Calculated properties

Q: What does HSE give for In2Ga2PAs3 (#35) (P1-ordered, unlike-pair fraction 67%)?
A: The atomic volume is 24.9 Å3/atom.

Q: What does MACE-MPA-0 (machine-learned potential) give for Mo2RuCo intermetallic (#123)?
A: The atomic volume is 14.0 Å3/atom.

Task: estimate the r²SCAN result for Y2Pt3Pd3 intermetallic (#47) (biaxially strained by +1% in the (001) plane).
Answer: atomic volume 17.4 Å3/atom

Task: estimate the GGA-PBEsol result for Hf7AlC2N2 (#25) (P = 8 GPa).
Answer: atomic volume 14.4 Å3/atom

Task: estimate the r²SCAN result for In3Al2N4As (#44) (biaxially strained by -0.8% in the (001) plane).
Answer: atomic volume 15.3 Å3/atom

Q: What does r²SCAN give for Hf5RhRu4 intermetallic (#123) (biaxially strained by +2% in the (001) plane)?
A: The atomic volume is 17.3 Å3/atom.

In experiments on unstrained Se (P21/c), the volume is 29.81 Å³/atom (299 K, diffraction).
Q: What does rev-vdW-DF2 give for selenium (Se) (#20) (under uniaxial strain of +1% in the [100] direction)?
A: The atomic volume is 28.5 Å3/atom.

In experiments on C20H8S2 (P21/c), the volume is 10.75 Å³/atom (173 K, diffraction).
Q: What does r2SCAN+D3(BJ)-ATM give for C20H8S2 (#14)?
A: The atomic volume is 10.6 Å3/atom.

Q: What does PET-MAD-S 1.6 (machine-learned potential) give for Ti2Pd3NiGe3 (Amm2) (-1.5% biaxial strain in the (001) plane)?
A: The atomic volume is 14.9 Å3/atom.

Task: estimate the rVV10 result for C4H24Cl2N8NiO8S4 (#2).
Answer: atomic volume 9.8 Å3/atom

Task: estimate the rev-vdW-DF2 result for YZnPTe (#166).
Answer: atomic volume 25.0 Å3/atom

Task: estimate the HSE result for lithium cadmium gallium telluride (LiCd2GaTe4) (#82).
Answer: atomic volume 32.4 Å3/atom

Task: estimate the r²SCAN result for YSc3BN5 (#44).
Answer: atomic volume 11.8 Å3/atom

Task: estimate the SevenNet-l3i5 (machine-learned potential) result for V5CuFe4 intermetallic (#123) (remark: doubtful: it relaxed to a cell whose proportions differ from the given one's by over 8%).
Answer: atomic volume 12.2 Å3/atom

Task: estimate the EAM (force field) result for ZrCo2Al intermetallic (#123) (P4/mmm-ordered, unlike-pair fraction 33%).
Answer: atomic volume 14.9 Å3/atom

Q: What does MACE-MPA-0 (machine-learned potential) give for yttrium scandium oxide (Y3ScO6) (#148)?
A: The atomic volume is 14.5 Å3/atom.

Q: What does HSE06+D3 give for HgInTeI (#156) (biaxially strained by -0.8% in the (0001) plane)?
A: The atomic volume is 37.0 Å3/atom.

Task: estimate the GGA-PBEsol result for RhAl2Cu2 intermetallic (#83) (biaxially strained by -0.5% in the (001) plane).
Answer: atomic volume 12.9 Å3/atom

Task: estimate the GFN1-xTB (tight binding) result for B4P3Bi (#38).
Answer: atomic volume 13.8 Å3/atom

Task: estimate the GFN1-xTB (tight binding) result for Pd7Cd intermetallic (#225) (biaxially strained by -2.4% in the (110) plane).
Answer: atomic volume 15.8 Å3/atom

Task: estimate the HSE result for zirconium titanium aluminum antimonide (ZrTi5AlSb2) (#38).
Answer: atomic volume 18.9 Å3/atom

Task: estimate the SCAN result for manganese platinum silicide (MnPt7Si2) (#139).
Answer: atomic volume 14.8 Å3/atom

Q: What does GGA-PBEsol give for Co2Pt3Ni2 intermetallic (#107) (under uniaxial strain of -1.2% in the [110] direction)?
A: The atomic volume is 12.5 Å3/atom.

Task: estimate the MACE-MPA-0 (machine-learned potential) result for Cd2InSbO6 (#146) (under uniaxial strain of +0.75% in the [0001] direction).
Answer: atomic volume 13.1 Å3/atom